| formula | space group | system | experiment | functional | remark | result |
|---|---|---|---|---|---|---|
| As2 Ca1 Cu4 | R-3m, no. 166 | strained +2.25% in shear between [0001] and [1-100] | - | PET-OMAD-S (machine-learned potential) | - | lowest optical phonon at the zone centre (negative if imaginary) 61.79 cm⁻¹ |
| Cu2In | Cmcm | - | - | DFT-r2SCAN | doubtful | energy relative to the Fd-3m structure 46.27 meV/atom |
| Au1 Si1 Ti1 Zn1 | Pmmm, no. 47 | - | - | DFT-HSE06 | - | bulk modulus 138 GPa |
| Al3 As1 In2 P4 | R3m, no. 160 | - | - | DFT-r2SCAN | - | formation energy -0.56 eV/atom |
| Ta2NbRe | Fm-3m | - | - | TPSS | - | formation energy -0.24 eV/atom |
| Au1 In2 Zr1 | P4/mmm, no. 123 | - | - | MACE-MPA-0 (machine-learned potential) | - | formation energy -0.37 eV/atom |
| Si1 Sn1 | Cm, no. 8 | - | - | GFN1-xTB (tight binding) | - | lowest optical phonon at the zone centre (negative if imaginary) 19.79 cm⁻¹ |
| Ga1 O1 P1 Zn1 | Pca21, no. 29 | - | - | AK13 | - | electron effective mass 0.24 m_e |
| kesterite Cu2ZnSnS4 | - | under uniaxial strain of +2% in the [001] direction | - | DFT-HSE06 | - | calculated band gap 1.44 eV |
| Zr4PdZn | Cmmm | - | - | DFT-HSE06 | - | lowest optical phonon at the zone centre (negative if imaginary) 34.36 cm⁻¹ |
| α-Sn | - | (111)-plane biaxial strain: +1% | - | r²SCAN+SOC | - | density of states within about 0.2 eV of the Fermi level 0.045 states/eV per atom |
| In6 S12 Te1 | R-3, no. 148 | - | - | DFT-HSE06 | doubtful: it relaxed to a cell whose proportions differ from the given one's by over 8% | calculated smallest direct gap 0.874 eV |
| ZrN | P63/mmc | - | ZrN (Fm-3m): band gap 0 eV (a metal, no gap) | WC | - | calculated band gap 0.00 eV |
| Cs2RbAsF6 | Fm-3m | +1.6% uniaxial strain along [110] | - | WC | - | volume 21.1 Å³/atom |
| O1 Sr3 Y1 | Pm-3m, no. 221 | - | - | DFT-r2SCAN | - | lowest optical phonon at the zone centre (negative if imaginary) -50.61 cm⁻¹ |
| PbCdSe2 | Pmc21 | - | - | DFT-r2SCAN | - | formation energy -0.62 eV/atom |
| Hg1 Mg2 O3 | I4/mmm, no. 139 | - | - | DFT-PBEsol | - | density 7.152 g/cm³; mean distance to the nearest neighbour 2.115 Å; lattice constant a 3.192 Å; lattice constant c 13.55 Å; mean distance from the Hg site to its 6 nearest neighbours 2.307 Å |
| Al2 Si1 Ti1 | I4/mmm, no. 139 | - | - | DFT-r2SCAN | - | resistivity times mean free path, ρλ (in the basal plane) 15.92 10⁻¹⁶ Ω m²; resistivity times mean free path, ρλ (along c) 14.73 10⁻¹⁶ Ω m² |
| Hf1 Se6 Sn1 Zr1 | R3, no. 146 | - | - | rVV10 | - | formation energy -0.91 eV/atom |
| Al3 Cu1 Ru2 W2 | P4mm, no. 99 | - | - | DFT-PBEsol | - | bulk modulus 185 GPa |
| Cu2 Nb1 | Immm, no. 71 | - | - | DFT (LDA) | doubtful: it includes the strain energy of another functional's geometry | formation energy 0.12 eV/atom |
| F2 Hg1 | Pnma, no. 62 | under uniaxial strain of +3% in the [100] direction, other dimensions fixed | - | DFT-PBEsol | - | calculated smallest direct gap 0.616 eV |
| TiSi2C3 | P3m1 | -0.5% biaxial strain in the (10-10) plane | - | rSCAN | - | volume 11.1 Å³/atom |
| Ba1 Cl6 Ni1 Zn1 | P312, no. 149 | - | - | DFT-HSE06 | doubtful | hole mass (harmonic mean over directions) 4.187 m_e |